HfO2 (P42/nmc), Ir substituting for Hf, 1 in 8; HSE06; calculated widest gap near the Fermi level: 2.312 eV; calculated gap between filled and empty levels: 2.312 eV; net spin moment of the cell: 1 μB; largest spin moment on one atom: 0.600 μB [measured: undoped HfO2 (phase not stated): band gap 5.8 eV (approximate)]
Cs2AgAs (Cmcm, No. 63), neutral vacant As site (Va_As), supercell of 32 atoms; TASK; calculated widest gap near the Fermi level: 1.761 eV; calculated gap between filled and empty levels: 0.000 eV
NiTiO3 (R3c); TPSSh (remark: not the ground state); calculated widest gap near the Fermi level: 2.718 eV; calculated gap between filled and empty levels: 2.718 eV; largest spin moment on one atom: 1.638 μB [measured: NiTiO3 (ilmenite, R-3): ordered moment 2.25 μB (for Ni)]
ordered CdS0.2Te0.8 (Cm, No. 8); HSE06@PBE; calculated widest gap near the Fermi level: 0.954 eV; calculated gap between filled and empty levels: 0.954 eV
3R β-CuCNS (R3m), Cd substituting for Cu, 25% Cd; PBEsol; calculated widest gap near the Fermi level: 1.149 eV; calculated gap between filled and empty levels: 0.000 eV [measured: undoped CuCNS (beta, hexagonal (rhombohedral), R3m): band gap 3.6 eV (powder, UV-visible absorption)]
Mo3S5Te, P-on-S substitution (P_S) (site 3 of 5) in a sheet, 1 out of 15; PBEsol; calculated widest gap near the Fermi level: 1.317 eV; calculated gap between filled and empty levels: 0.124 eV
ordered Mg0.25Zn0.75S0.5Se0.5 (R3m, No. 160), neutral interstitial Zn (Zn_i), supercell of 32 atoms; TPSS; calculated widest gap near the Fermi level: 0.677 eV; calculated gap between filled and empty levels: 0.097 eV
SrCu2GeS4 (P3221, No. 154), neutral interstitial H (H_i), supercell of 24 atoms; HSE06; calculated widest gap near the Fermi level: 1.862 eV; calculated gap between filled and empty levels: 0.372 eV; net spin moment of the cell: 1 μB; largest spin moment on one atom: 0.221 μB [measured: undoped SrCu2GeS4 (trigonal): band gap 2.8 eV]